Calculated properties

Formula & Symmetry & System & Functional & Remark & Result & experiment \\
\hline
Ba3FeN3 & P63/m & neutral N vacancy & DFT-r2SCAN & - & change of the net moment by a vacancy 0.99 μB & - \\
Te$_6$Tl$_2$Zn$_5$ & P$\bar{4}$m2, no. 115 & - & DFT-HSE06 & - & computed least direct gap 1.40 eV & - \\
TlIn2F7 & C2/m & - & a fit to the RPA's screening (on r²SCAN's bands) & - & inverse range of the screening 1.36 Å⁻¹ & - \\
Cu4Si4As4SeS3 & R3m & (11-20) surface & DFT-r2SCAN & - & ionization potential 5.2 eV & - \\
In$_2$O$_{10}$Sr$_2$Ta$_3$ & I4/mmm, no. 139 & - & r²SCAN+rVV10 & - & bulk modulus 124 GPa & - \\
BiCdO2Cl & P4mm & - & r²SCAN+rVV10 & - & shear modulus 12 GPa; Young's modulus 34 GPa & - \\
In2Si4O9 & P63/m & (10-11) surface, another cut & DFT-r2SCAN & may be polar & surface energy 0.9 J/m2 & - \\
Al20AsN19 & Pm & - & DFT-r2SCAN & - & volume 11 Å³/atom & - \\
C$_9$Cr$_2$P$_4$Si$_9$ & R3m, no. 160 & - & DFT-r2SCAN & - & bulk modulus 205 GPa & - \\
KO$_4$Ti$_5$ (0001) & P6$_3$mc, no. 186 & - & r²SCAN+rVV10 & - & surface energy 0.6 J/m2 & - \\
Ge$_2$Sr & P6$_3$mc, no. 186 & - & r²SCAN+rVV10 & - & volume 26 Å³/atom & Ge2Sr (P-3m1): volume 25.11 Å³/atom (diffraction) \\
benitoite-type Ge$_3$O$_9$TaTl & - & - & DFT-HSE06 & - & computed least direct gap 5.36 eV & - \\